| Formula | Symmetry | Case | Theory | Result | experiment |
|---|---|---|---|---|---|
| Mg3N2 | P-3m1 | - | DFT-HSE06 | E_onset (α = 10 μm⁻¹) 3.943 eV; R(589 nm) 14.54 %; index of refraction at 589 nm 2.233; k at 589 nm 0.000; index of refraction at 193 nm 2.277; k at 193 nm 1.094 | Mg3N2 (Ia-3): refractive index 2.3 (film, at 886 nm, spectroscopic ellipsometry) |
| tetragonal MgPb₄SeTe₄ | I4/mmm, tetragonal | in the unit cell of Pb₄CdSeTe₄ | DFT-r2SCAN | E_onset (α = 10 μm⁻¹) 1.582 eV; R(589 nm) 57.76 %; index of refraction at 589 nm 5.731; k at 589 nm 2.994; index of refraction at 193 nm 1.381; k at 193 nm 1.406 | - |
| rhombohedral HfAg₃F₇ | R3m, rhombohedral | - | DFT-PBEsol | E_onset (α = 10 μm⁻¹) 2.803 eV; R(589 nm) 11.02 %; index of refraction at 589 nm 1.969; k at 589 nm 0.192; index of refraction at 193 nm 1.775; k at 193 nm 0.458 | - |
| orthorhombic SnAl₂PbO₆ | Amm2, orthorhombic | - | DFT-r2SCAN | E_onset (α = 10 μm⁻¹) 2.916 eV; R(589 nm) 19.27 %; index of refraction at 589 nm 2.543; k at 589 nm 0.220; index of refraction at 193 nm 2.213; k at 193 nm 1.015 | - |
| orthorhombic GaCd₂CuS₄ | Pmn2₁, orthorhombic | - | evGW@r2SCAN | E_onset (α = 10 μm⁻¹) 3.145 eV; R(589 nm) 21.29 %; index of refraction at 589 nm 2.690; index of refraction at 193 nm 2.557; k at 193 nm 1.631 | - |
| monoclinic KO₂I | C2/c, monoclinic | - | HSEsol | E_onset (α = 10 μm⁻¹) 3.427 eV; R(589 nm) 11.58 %; index of refraction at 589 nm 2.032; k at 589 nm 0.000; index of refraction at 193 nm 1.625; k at 193 nm 0.684 | - |
| monoclinic TaBiBa₂O₆ | - | ε_[001] = +1.5%, uniaxial | TASK | E_onset (α = 10 μm⁻¹) 4.290 eV; R(589 nm) 13.61 %; index of refraction at 589 nm 2.169; k at 589 nm 0.000; index of refraction at 193 nm 2.548; k at 193 nm 1.355 | - |
| cubic GaGdO₃ | Pm3̄m, cubic | - | DFT-r2SCAN | E_onset (α = 10 μm⁻¹) 4.620 eV; R(589 nm) 14.76 %; index of refraction at 589 nm 2.248; k at 589 nm 0.000; index of refraction at 193 nm 2.505; k at 193 nm 1.071 | - |
| monoclinic TiPbGeO₅ | C2/c, monoclinic | under 16 GPa | r2SCAN0 | E_onset (α = 10 μm⁻¹) 4.576 eV; R(589 nm) 14.00 %; index of refraction at 589 nm 2.196; k at 589 nm 0.000; index of refraction at 193 nm 2.742; k at 193 nm 0.770 | - |
| KRhGeS4 | Imma | on the lattice of AgRhGeS4 | DFT-r2SCAN | E_onset (α = 10 μm⁻¹) 2.082 eV; R(589 nm) 34.40 %; index of refraction at 589 nm 3.765; k at 589 nm 0.502; index of refraction at 193 nm 2.183; k at 193 nm 1.697 | - |
| orthorhombic Mg₃BeTeS₃ | Amm2, orthorhombic | - | PBEsol0 | E_onset (α = 10 μm⁻¹) 5.136 eV; R(589 nm) 13.09 %; index of refraction at 589 nm 2.134; k at 589 nm 0.000; index of refraction at 193 nm 3.107; k at 193 nm 1.021 | - |
| rhombohedral Lu₂Se₃ | R3̄m, rhombohedral | in the unit cell of Lu₂S₃ | r2SCAN+D3(BJ) | E_onset (α = 10 μm⁻¹) 2.559 eV; R(589 nm) 28.83 %; index of refraction at 589 nm 3.303; k at 589 nm 0.215; index of refraction at 193 nm 2.273; k at 193 nm 1.641 | - |
| ilmenite-type ZnGeO₃ | - | -2.25% (112̄0) biaxial strain | DFT-r2SCAN | E_onset (α = 10 μm⁻¹) 4.886 eV; R(589 nm) 11.06 %; index of refraction at 589 nm 1.997; k at 589 nm 0.000; index of refraction at 193 nm 2.281; k at 193 nm 0.335 | - |
| NiAs-type BaO | P6₃/mmc, hexagonal | - | DFT-r2SCAN | E_onset (α = 10 μm⁻¹) 4.126 eV; R(589 nm) 13.33 %; index of refraction at 589 nm 2.150; k at 589 nm 0.000; index of refraction at 193 nm 2.283; k at 193 nm 0.919 | BaO (Fm-3m): refractive index 1.98 (at 589 nm, made by fusion) |
| tetragonal ZrHf₂SiO₈ | P4̄2m, tetragonal | - | DFT-PBEsol | E_onset (α = 10 μm⁻¹) 5.210 eV; R(589 nm) 15.27 %; index of refraction at 589 nm 2.283; k at 589 nm 0.000; index of refraction at 193 nm 2.739 | - |
| tetragonal CuAg₃S₂ | I4₁/a, tetragonal | +0.8% (001) biaxial strain | DFT-HSE06 | E_onset (α = 10 μm⁻¹) 2.659 eV; R(589 nm) 28.58 %; index of refraction at 589 nm 3.295; index of refraction at 193 nm 1.978; k at 193 nm 1.750 | - |